First-principles data

Th2MgGe2 in P4/mbm, #127, (211)-oriented surface
functional: r²SCAN
surface energy: 1.16 J/m2

Sc2CoGe2 in C2/m
functional: r²SCAN
largest atomic moment: 0.98 μB
magnetisation: 0.00 T
size of the spin polarisation at Fermi level: 0.00 %
lead of parallel spins over the best other order: -7 meV per magnetic atom

magnesium hafnate in R-3, #148
functional: HSE
calculated least direct gap: 6.77 eV
calculated band gap with spin-orbit coupling: 6.72 eV

ordered Sc3Te0.5Se1.5 in P21/m, #11
functional: r²SCAN+rVV10
elongation of the equilibrium shape: 1.07
flatness of the equilibrium shape: 1
share of the equilibrium shape on its main form of face: 16 %
mean surface energy of the equilibrium shape: 0.94 J/m²
formation energy of a 5 nm particle: -1.145 eV per atom
sphericity of the equilibrium shape: 0.93

Mg4Mo2O9 in C2/c, #15, (114)-oriented surface
functional: r²SCAN
ionization potential: 4.50 eV

Ba2CdTe3 in Pnma, #62
functional: DD-r²SCANH with spin-orbit coupling
calculated band gap: 2.32 eV

Mg4Cd11SnTe16 in I-42m, start: r²SCAN
functional: GW (G0W0@r²SCAN)
calculated band gap: 1.57 eV

SmCoGe2 in Cmcm, #63
functional: r²SCAN
remark: 4f levels left out
calculated band gap: 0.00 eV

Cs2LiTbCl6 in Fm-3m, #225
functional: r²SCAN+rVV10
remark: 4f moments left out
magnetic moment: 0.00 μB/atom

Rh9Te16 in P2/m, #10, (100)-oriented surface
functional: r²SCAN+rVV10
surface energy: 0.67 J/m2

As2O2Te in I4/mmm
functional: r²SCAN+rVV10
magnetic moment: 0.00 μB/atom

BaZnGa3 in I4mm, #107
functional: r²SCAN
volume: 22.1 Å³/atom

Zn2Si2As3P in C2, (11-1) surface
functional: r²SCAN
surface energy: 0.81 J/m2

Cu5Sn2S7 in C2, (22-3) surface
functional: r²SCAN
remark: on the first side of (22−3), O next to Sn, H to S
barrier to splitting adsorbed H2O in r2SCAN: 0.30 eV
transition-state energy for splitting H2O in r2SCAN: -0.838 eV
energy of H2O's fragments side by side in r2SCAN: -1.14 eV

NaBC in P63/mmc, #194, (0001)-oriented surface
functional: r²SCAN
surface energy: 0.86 J/m2

CuAu-type In0.5Ga0.5P
functional: HSE
calculated least direct gap: 1.75 eV
calculated band gap with spin-orbit coupling: 1.72 eV
density: 4.46 g/cm³
energy above competing phases: 28 meV/atom
expt.: In0.5Ga0.5P (phase not stated): band gap 1.8 eV; In0.5Ga0.5P (alloy, F-43m): band gap 1.9 eV (295 K)